Computed values

At the DFT (r2SCAN) level, CuNi in #12 (uniaxially strained by +2.4% along [010]) shows an average volume per atom of 11.0 Å3/atom.

At the MACE-MPA-0 (machine-learned potential) level, MnTa4S8 in #194 (+4.5% shear, axes [1-100] and [11-20]) (remark: not the ground state) shows an E(ε) − E(0) of 6.594 meV/atom and a shear stress τ of 2.580 GPa.

At the WC level, Ge2Bi2SeTe4 in #8 (ε_biax = +1% in the (001) plane) (remark: doubtful: the gap is so narrow that the bands may be inverted) shows an average electron effective mass of 0.09 mₑ.

At the GLLB-SC level, TiHfO4 in #113 shows a hole effective mass (harmonic mean over directions) of 3.015 mₑ.

At the DFT (PBE) level, ZnMgSe2 in #156 (ε_biax = +1.6% in the (0001) plane) shows a lowest zone-centre optic mode frequency (negative when imaginary) of 55.35 cm⁻¹ and a one-third of the trace of the high-frequency dielectric tensor of 5.915.

According to MACE-MPA-0 (machine-learned potential), Si-XII (remark: doubtful: this method may have relaxed the cell to another structure than the given one) has a Voigt–Reuss–Hill shear modulus of 49.93 GPa, a Young's modulus (Voigt–Reuss–Hill average) of 119.9 GPa, a relative energy (diamond lattice taken as zero) of 139.6 meV/atom, a polycrystalline Poisson's ratio ν (Hill average) of 0.201, a H_V (empirical estimate) of 7.540 GPa and a polycrystalline longitudinal elastic wave velocity v_l of 7.256 km/s. In the lab, Si (Fd-3m) shows a shear modulus of 63.7 GPa (300 K, sqrt(C44(C11-C12)/2) from single-crystal constants), a Poisson's ratio of 0.28 (298 K), a microindentation hardness of 11.27 GPa and a longitudinal speed of sound of 9.04 km/s. In the lab, Si (phase not stated) shows a Young's modulus of 160 GPa (membrane material).

At the SevenNet-0 (machine-learned potential) level, Pb2ZrSnO6 in Pmm2 shows a formation energy from the elements of -1.95 eV per atom.

According to DFT (PBEsol), MoCr2O9 in #123 (pressure: 2.5 GPa) (remark: doubtful) has an average DOS within approximately ±0.4 eV of the Fermi level of 0.474 states/eV per atom.

According to DFT (LDA), Ga2NP in #187 (constrained to the Al2NP lattice) has an average DOS within approximately ±0.2 eV of the Fermi level of 0.047 states/eV per atom.

According to SevenNet-l3i5 (machine-learned potential), CdMgSSe in #156 (ε_biax = -2.4% in the (10-10) plane) has an average volume per atom of 25.8 Å3/atom.

At the DFT (PBE) level, RuZrPb2O6 in #123 shows an average DOS within approximately ±0.2 eV of the Fermi level of 0.353 states/eV per atom, a near-E_F spin polarization of -32.19 % and a largest single-site spin moment (m_max) of 1.163 μ_B.

At the GFN1-xTB (tight binding) level, V4HfN5 in #71 shows a bulk modulus B_0 of 182 GPa.

At the DFT (PBEsol) level, BiCu2LaBa2O7 in #25 (remark: doubtful) shows a unit-cell edge length b of 12.80 Å.

According to Tersoff (force field), GeSi5 in #156 (pressure: 3 GPa) has an average volume per atom of 19.8 Å3/atom.

At the PET-MAD-S 1.6 (machine-learned potential) level, Re3TiS4Te4 in #160 shows a formation energy from the elements of -0.63 eV per atom.

According to DFT (r2SCAN), InAlNAs in P3m1 has a theoretical E_gap of 0.00 eV.

According to optB88-vdW, BiPSeTe2 in #160 has an average volume per atom of 30.0 Å3/atom.

According to DFT (r2SCAN), SnAg3 in #139 has a lowest zone-centre optic mode frequency (negative when imaginary) of 81.43 cm⁻¹.

According to r²SCAN+rVV10, AgLiCl2 in #166 (uniaxially strained by -1% along [0001]) has an average volume per atom of 18.7 Å3/atom.

At the SCAN level, NiPtFe6 in #123 (+1.5% strain along the [110] axis, no transverse cell relaxation) shows a total magnetic moment per atom of 2.28 μB/atom.

At the WC level, RbKCa2F6 in Fm-3m (+2% uniaxial strain along [001]) shows an E(ε) − E(0) of 2.453 meV/atom and a tension-positive uniaxial stress of 2.202 GPa.

At the DFT (PBEsol) level, Zn4Se3Te in #25 shows an average volume per atom of 23.7 Å3/atom.

At the SevenNet-0 (machine-learned potential) level, alpha-Ta2C in P-3m1 (-1% biaxial strain in the (0001) plane) shows an average volume per atom of 13.9 Å3/atom. Experimentally, unstrained Ta2C (P-3m1) has a volume of 13.77 Å³/atom (293 K, diffraction).

According to DFT (PBEsol), GaP in #205 has a theoretical E_g^dir of 0.216 eV. Experimentally, GaP (F-43m) has a smallest direct gap of 2.78 eV (298 K, at zone centre).

At the DFT (r2SCAN) level, SnTaS2 in #194 (ε_biax = -1% in the (0001) plane) shows a theoretical E_gap of 0.00 eV. When unstrained SnTaS2 (P63/mmc) is measured, the band gap is 0 eV (a metal, no gap).

At the PBE+U level, MnKSbO4 in #148 shows a length of lattice vector a of 5.446 Å and a unit-cell edge length c of 30.14 Å.

At the RPBE level, AgCuIn in P3m1 shows an average DOS within approximately ±0.2 eV of the Fermi level of 0.276 states/eV per atom and an average Fermi velocity of 10.59 10⁵ m/s.

At the DFT (LDA) level, rutile NbO2 in #136 (pressure: 12 GPa) shows an average DOS within approximately ±0.2 eV of the Fermi level of 0.457 states/eV per atom.

At the PET-OMat-S (machine-learned potential) level, ZnCdS2 in #160 (ε_biax = -1% in the (10-10) plane) shows an E(ε) − E(0) of 1.514 meV/atom and a mean in-plane stress σ_∥ (positive = tensile) of -1.039 GPa.

At the DFT (PBE) level, CdAgNiMn in #99 (constrained to the MnNiAgGa lattice) shows a total magnetic moment per atom of 0.91 μB/atom.

At the DFT (PBEsol) level, Co5PdNi4 in P3m1 (-2.25% biaxial strain in the (0001) plane, other dimensions held) shows an average nearest-neighbor distance of 2.411 Å, a minimum distance from Ni to its nearest neighbors of 2.402 Å and a distance from nickel to the furthest atom in its first coordination sphere of 2.628 Å.

According to DFT (PBEsol), Sn4CuAu3 in #51 (+3% strain along the [001] axis, no transverse cell relaxation) has an average nearest-neighbor distance of 2.760 Å, a minimum distance from Cu to its nearest neighbors of 2.699 Å and a distance from copper to the furthest atom in its first coordination sphere of 2.755 Å.